First-principles data

ordered Hf0.25Ti0.75S2 (space group No. 8)
functional: DFT (PBEsol)
crystallographic density Dx: 3.972 g/cc
average nearest-neighbor distance: 2.335 angstrom
a-axis length: 11.30 angstrom
unit-cell parameter b: 4.837 angstrom
c lattice constant: 9.748 angstrom
β (conventional cell): 114.8 °

NiPt2TiSi4 (space group No. 6), uniaxial strain ∥ [010]: +2%
functional: DFT (PBE)
distance from platinum to the furthest atom in its first coordination sphere: 2.987 angstrom
average lateral strain: -0.695 %

ordered AlSe0.5S0.5, 2D sheet
functional: DFT (PBE)
in-plane ⟨Y2D⟩: 73.75 N/m

hcp Ag (space group P63/mmc), -1.5% biaxial strain in the (0001) plane
functional: GFN1-xTB (tight binding)
energy relative to the unstrained structure: 4.002 meV atom⁻¹
average in-plane stress (tensile positive): -2.370 GPa

Ti3PdGe2Si2 (space group No. 6)
functional: revPBE
E_form: -0.35 eV atom⁻¹

GaAg (space group No. 221)
functional: DFT (PBEsol)
electronic DOS in a window of about ±0.2 eV centered on the Fermi energy: 0.359 states/eV per atom
Fermi-surface average of vF: 11.54 10⁵ m/s

B2 CsBr, +2.4% biaxial strain in (110), no Poisson relaxation
functional: DFT (PBEsol)
calculated band gap Eg: 4.23 eV
experimental value: unstrained CsBr (Pm-3m): band gap = 7.18 eV

GaScO3 (space group No. 12)
functional: DFT-LDA
electron band mass: 1.11 m0

CuAu-ordered InGaSb2 (space group P-4m2), +1% uniaxial strain along [110]
functional: PET-OMat-S (machine-learned potential)
remark: without LO-TO splitting
highest Γ-point phonon frequency: 190 cm^-1

Al2GaInS6 (space group No. 8)
functional: MACE-MPA-0 (machine-learned potential)
B0: 27 GPa

CoZrHfP (space group No. 6)
functional: DFT (PBE)
E_form: -0.95 eV atom⁻¹

Co4KF13 (space group No. 82)
functional: PBE+U
a-axis length: 9.406 angstrom
c lattice constant: 5.004 angstrom

NbTaLiKSe6 (space group No. 146)
functional: PBE0@PBE
calculated band gap Eg: 1.76 eV

rutile NbO2 (space group P42/mnm)
functional: DFT (PBEsol)
second-order elastic constant C33: 366.5 GPa
second-order elastic constant C44: 92.19 GPa

zinc-blende Si0.5Ge0.5, -1% biaxial strain parallel to (001)
functional: Tersoff (force field)
remark: without LO-TO splitting
highest Γ-point phonon frequency: 456 cm^-1
experimental value: Si0.5Ge0.5 (diamond-type random alloy, Fd-3m): highest zone-centre phonon = 490 cm⁻¹ (film, 300 K, Raman scattering)

HfTiC2 (space group Cm)
functional: PET-OMAD-S (machine-learned potential)
average volume per atom: 11.1 Å^3/atom